Compound, Symmetry, System, Functional, Remark, Result, experiment
Ir4RhAl5, P4/m, -, PET-OMAD-S (machine-learned potential), without LO-TO splitting, highest-frequency Γ mode without LO–TO splitting 383 cm⁻¹, -
LuLi5F8, I-4m2, -, SevenNet-l3i5 (machine-learned potential), -, modulus of rigidity (Hill average) 35.32 GPa; E_Hill 90.94 GPa; single-crystal elastic constant C11 126.7 GPa; single-crystal elastic constant C12 40.80 GPa; single-crystal elastic constant C13 41.17 GPa; single-crystal elastic constant C33 142.6 GPa, -
LuScB2O6, R-3, +1% uniaxial strain along [0001], PET-OMat-S (machine-learned potential), -, average volume per atom 10.9 Å3/atom, -
hexagonal GeCu, P6₃/mmc, -, MS2, -, enthalpy of formation 0.03 eV/atom, -
Na2ThAs2, P-3m1, -, PBEsol, -, bulk modulus B0 45 GPa, -
Ti2TaVGe2, P-4m2, -, PET-MAD-S 1.6 (machine-learned potential), -, softest optical mode frequency at q = 0 (negative if unstable) 109.6 cm⁻¹, -
cubic Y₂Sc₆C, Fm3̄m, -, PBEsol, -, enthalpy of formation -0.06 eV/atom, -
tetragonal Rb₂NaIrCl₆, I4/m, -, SCAN0, -, calculated bandgap 4.31 eV, -
wurtzite magnesium telluride, -, -, r2SCAN, -, total (electronic + ionic) dielectric constant 7.3, "static permittivity 6.1 (β, wurtzite)"
PbGe3O8, P2/m, -, r2SCAN+rVV10, -, electron band mass 0.21 m_0, -
CuPt-type PdAg, -, -, EAM (force field), -, average volume per atom 16.0 Å3/atom, -
orthorhombic BaPdAgSnGe, Imm2, -, HSE06, -, electronic density of states near the Fermi level (within about 0.2 eV) 0.418 states/eV per atom, -
monoclinic Lu₂InSn₃O₆, C2/m, "biaxial ε∥ = -1%, (010) plane", SevenNet-l3i5 (machine-learned potential), -, average volume per atom 15.9 Å3/atom, -
cubic HfAgZn₂, F4̄3m, -, HSE06, -, bulk modulus B0 110 GPa, -
NbRuBi, F-43m, -, HSE06, -, bulk modulus B0 175 GPa, -
tetragonal In₂AsN, P4/mmm, at p = 6 GPa, HSE06, -, softest optical mode frequency at q = 0 (negative if unstable) -177.6 cm⁻¹, -
Sr2Pd, I4/mmm, -, HSE06, -, enthalpy of formation -0.45 eV/atom, -
trigonal SrLaAg₂Sb₂, P3̄m1, -, PBEsol, -, single-crystal elastic constant C33 56.98 GPa; single-crystal elastic constant C44 31.30 GPa; ħω_p (directional average) 2.710 eV; unscreened plasma energy in the basal plane 3.124 eV; direction-averaged resistivity scaling figure of merit (ρ0λ) 30.69 10⁻¹⁶ Ω m²; resistivity–mean free path product in the basal plane 23.93 10⁻¹⁶ Ω m², -
hexagonal TiZrWN₃, P6̄, -, MACE-MPA-0 (machine-learned potential), -, softest optical mode frequency at q = 0 (negative if unstable) 121.5 cm⁻¹, -
orthorhombic TiIrRuCu, Pmmm, -, SOGGA11, -, average volume per atom 14.1 Å3/atom, -
rhombohedral ZnPbF₆, R3̄, -, r2SCAN, -, calculated direct band gap 1.990 eV, -
tetragonal ZrTiAg, I4mm, -, r2SCAN, -, enthalpy of formation -0.06 eV/atom, -
tetragonal Sr₂ScTaO₆, I4/m, -, WC, -, calculated direct band gap 3.516 eV, -
trigonal Fe₂Co, P3̄m1, "biaxial ε∥ = +3%, (0001) plane", mBEEF, -, electronic density of states near the Fermi level (within about 0.2 eV) 0.418 states/eV per atom; spin polarization P close to the Fermi level -32.82 %; largest atomic spin magnetic moment 2.898 μB, -
fergusonite LaNbO4, C2/c, -, RS-DDH, -, calculated direct band gap 6.008 eV, "band gap 4.35 eV (monoclinic fergusonite, powder, UV-vis diffuse reflectance)"
vacancy-ordered double perovskite Cs₂RuBr₆, -, -, r2SCAN, -, average volume per atom 34.5 Å3/atom, -
NaLi2YP2, P-3m1, on the lattice of NaLi2AcP2, DD-RSH-CAM, -, calculated direct band gap 2.150 eV, -
hexagonal NbRu₅, P6̄2m, -, PBEsol, -, softest optical mode frequency at q = 0 (negative if unstable) 164.7 cm⁻¹, -
cubic TiCuCoAl, F4̄3m, -, r2SCAN, "doubtful: a missing or small moment may come from starting with too little spin, or none; without LO-TO splitting", highest-frequency Γ mode without LO–TO splitting 325 cm⁻¹, -
MgGeN2, I-42d, -, WC, -, enthalpy of formation -0.80 eV/atom, -
tetragonal ordered Cs₀.₂₅K₀.₂₅Rb₀.₅MgP, I4mm, "biaxial ε∥ = +2%, (100) plane", PBEsol, -, "energy difference ΔE with respect to the unstrained lattice 3.802 meV per atom; average in-plane normal stress (+ tensile, − compressive) 1.092 GPa", -
spinel nickel orthogermanate, -, -, HSE06, -, calculated bandgap 3.78 eV, -